According to r²SCAN, Nb2Co2In (P4/mbm, No. 127) has a N(E) within ~0.2 eV of EF of 0.701 states/eV per atom.
At the vdW-DF-cx level, MnBr3 (R-3) (spins alternating (10-10) planes) shows a maximum spin magnetic moment on a single atom of 3.760 μB.
According to MACE-MPA-0 (machine-learned potential), Rb2KAg3Bi2 (R-3m, No. 166) (remark: without LO-TO splitting) has a top zone-centre optical mode of 170 cm⁻¹.
According to r²SCAN, Pt4GeS4Se (R3m) has a formation enthalpy of 0.0 eV/atom.
According to GGA-PBEsol, AmCl3 (P63/m) has a lattice parameter along the a axis of 7.334 Å, a c-axis lattice parameter of 4.121 Å, a volumetric mass density of 6.046 g/cc and a mean nearest-neighbour (NN) spacing of 2.827 Å. In the lab, it shows a = 7.382, c = 4.214 Å (hexagonal) and a density of 5.87 g/cm³ (hexagonal, 298 K).
According to GAM, AgAl6Sn (P4/mmm, No. 123) (remark: doubtful) has a N(E) within ~0.2 eV of EF of 0.411 states/eV per atom.
At the r²SCAN+D3(BJ) level, AuAlS2 (P4_2/m, No. 84) (remark: doubtful: it relaxed to a cell whose proportions differ from the given one's by over 8%) shows an effective mass of electrons of 0.51 m₀.
According to LDA, In3GaSe3S (R3m) (remark: doubtful: it includes the strain energy of another functional's geometry) has a formation enthalpy of -0.5 eV/atom.
At the PET-MAD-S 1.6 (machine-learned potential) level, Mg2LaAu2Ga2 (R-3m, No. 166) shows a Voigt–Reuss–Hill shear modulus of 39.81 GPa, a Young's modulus E in the Hill approximation of 102.6 GPa, an elastic constant C11 of 154.3 GPa, an elastic constant C12 of 71.86 GPa, an elastic constant C13 of 46.73 GPa and an elastic constant C33 of 107.1 GPa.
At the GGA-PBEsol level, Hf2NiCu3AlGa (P3m1, No. 156) (pressure: 2.5 GPa) shows a calculated VBM–CBM gap of 0.0 eV.
According to r²SCAN, ScMnC2 (P4/nmm) has a net magnetic moment μ of 0.5 μ_B/atom.
According to r²SCAN+rVV10, Cr2Cu5Ni (I4/mmm, No. 139) has an atomic volume of 12 Å^3/atom.
According to r²SCAN, Co3CuTi2 (P3m1, No. 156) (pressure: 4.5 GPa) has a N(E) within ~0.2 eV of EF of 0.846 states/eV per atom, a DOS spin polarization near EF of -40.77 % and a maximum spin magnetic moment on a single atom of 1.747 μB.
According to PET-MAD-S 1.6 (machine-learned potential), LiAgAl2Se4 (I-42m, No. 121) has a bulk elastic modulus of 48 GPa.
At the r²SCAN level, Mn2Rh4NiPd (Cmmm, No. 65) shows a N(E) within ~0.2 eV of EF of 1.159 states/eV per atom, a DOS spin polarization near EF of 29.71 % and a maximum spin magnetic moment on a single atom of 3.610 μB.
At the PET-OMAD-S (machine-learned potential) level, L12 Pd3Sn (Pm-3m, No. 221) (+1.5% (111) biaxial strain) shows an energy relative to the unstrained structure of 5.678 meV per atom and an average of the two in-plane principal stresses (tension taken as positive) of 3.689 GPa.
According to r²SCAN, BaPtGe (P2_13, No. 198) (-1% (001) biaxial strain) has an atomic volume of 26 Å^3/atom. Experimentally, unstrained BaPtGe (P213) has a volume of 25.59 Å³/atom (diffraction).
According to GGA-PBEsol, Cr2N (P42/mnm) has a N(E) within ~0.2 eV of EF of 1.192 states/eV per atom.
According to AM05, V2MoGe2 (P4/mbm, No. 127) has an atomic volume of 14 Å^3/atom.
At the GGA-PBEsol level, Sr2RuBiO6 (Fm-3m, No. 225) shows an atomic volume of 15 Å^3/atom.
At the LDA level, NbIrCuAl5 (P3m1) (remark: doubtful: it includes the strain energy of another functional's geometry) shows a formation enthalpy of -0.4 eV/atom.
At the MACE-MPA-0 (machine-learned potential) level, Nb3IrNi3Si5 (R3m, No. 160) shows a formation enthalpy of -0.3 eV/atom.
According to HSE, SrSnZr2O6 (R3, No. 146) (pressure: 8 GPa) has an effective mass of electrons of 0.69 m₀.
At the GAM level, Al3MoRu2 (P4/mmm, No. 123) shows an atomic volume of 14 Å^3/atom.